DFT results

vdW-DF-cx run on fluorite CdF2 (Fm-3m) finished: formation energy per atom = -2.22 eV atom⁻¹; vs experiment: formation enthalpy -700.4 kJ/mol, or -2.42 eV/atom (298 K, fluorine bomb calorimetry)
HSE06+D3 run on RbScSe2O6 (P6_3mc) finished: formation energy per atom = -1.85 eV atom⁻¹
HSE06+D3 run on Ta2Tl4S11 (P-1) finished: formation energy per atom = -0.61 eV atom⁻¹
DFT (PBE) run on Be4B (P4/nmm) finished: formation energy per atom = -0.02 eV atom⁻¹; vs experiment: formation enthalpy -18.8 kcal/mol, or -0.163 eV/atom (298 K)
rVV10 run on SrNa2GeS4 (R3c) finished: formation energy per atom = -1.26 eV atom⁻¹
DFT (PBEsol) run on CaC2-type LuC2 finished: formation energy per atom = -0.17 eV atom⁻¹; vs experiment: formation enthalpy -117 kJ/mol, or -0.404 eV/atom (298 K)
r²SCAN0 run on Ba4B11O20F (Cmc2_1) finished: formation energy per atom = -2.96 eV atom⁻¹
BEEF-vdW run on rock-salt YbTe finished: formation energy per atom = -1.53 eV atom⁻¹
MS2 run on L12 Pd3Y finished: formation energy per atom = -0.82 eV atom⁻¹; vs experiment: formation enthalpy -316 kJ/mol (give or take 0.067, by direct synthesis calorimetry)
MS2 run on beta-SeCl4 finished: formation energy per atom = -0.39 eV atom⁻¹; vs experiment: formation enthalpy -192.9 kJ/mol (298 K)
B3LYP run on CrS (C2/c) finished: formation energy per atom = -1.01 eV atom⁻¹; vs experiment: formation enthalpy -155.65 kJ/mol, or -0.8066 eV/atom (monoclinic, 298 K)
BLYP run on NaInO2 (R-3m) finished: formation energy per atom = -1.67 eV atom⁻¹
BLYP run on CdSb (Pbca) finished: formation energy per atom = -0.08 eV atom⁻¹; vs experiment: formation enthalpy -15.1 kJ/mol (298 K)
vdW-DF2 run on rock-salt LaS (Fm-3m) finished: formation energy per atom = -2.26 eV atom⁻¹; vs experiment: formation enthalpy -472.4 kJ/mol, or -2.448 eV/atom (cubic, 298 K)
vdW-DF-cx run on PdAg2O2 (Immm) finished: formation energy per atom = -0.24 eV atom⁻¹
revPBE run on Au2Ti (I4/mmm) finished: formation energy per atom = -0.44 eV atom⁻¹
r²SCAN+rVV10 run on gamma-PbCsI3 (Pnma) finished: formation energy per atom = -1.17 eV atom⁻¹; vs experiment: formation enthalpy -538.9 kJ/mol (solution calorimetry in DMSO)
RPA run on B2 AuEr, geometry optimized with r2SCAN finished: formation energy per atom = -0.88 eV atom⁻¹
r²SCAN-L run on ZnCs2Ge3Se8 (P2_12_12_1) finished: formation energy per atom = -0.73 eV atom⁻¹
revTPSS run on rock-salt AgCl finished: formation energy per atom = -0.33 eV atom⁻¹; vs experiment: formation enthalpy -127.1 kJ/mol (298 K)
RPBE run on pyrite-type NiSe2 (Pa-3) finished: formation energy per atom = -0.12 eV atom⁻¹; vs experiment: formation enthalpy -108.9 kJ/mol (298 K, quoted from Gmelin's Handbook of Inorganic Chemistry)
DFT (PBEsol) run on NdVO4 (I41/amd) finished: formation energy per atom = -3.06 eV atom⁻¹
rev-vdW-DF2 run on tetrahedrite Cu12Sb4S13 finished: formation energy per atom = -0.27 eV atom⁻¹; vs experiment: formation enthalpy -929.8 kJ/mol (powder, 298 K, EMF with a Cu+ solid electrolyte)
BLYP run on Ba4NaSb3O12 (Im-3m) finished: formation energy per atom = -2.10 eV atom⁻¹